First-principles data

* trigonal PbCd₅Se₄Te₂ (P3m1): PET-OMat-S (machine-learned potential) (remark: without LO-TO splitting) highest zone-center phonon 176 cm-1
* beta-HgS (F4̄3m), +3% (001) biaxial strain: Stillinger-Weber (force field) (remark: without LO-TO splitting) highest zone-center phonon 343 cm-1 [experimental value: HgS (F-43m): highest zone-centre phonon 177 cm⁻¹ (film, optical spectra)]
* tetragonal RhIrBaC₂ (I4̄m2): DFT-PBEsol (remark: without LO-TO splitting) highest zone-center phonon 599 cm-1
* tetragonal Au₂PtY (P4/mmm): DFT-PBEsol (remark: without LO-TO splitting) highest zone-center phonon 176 cm-1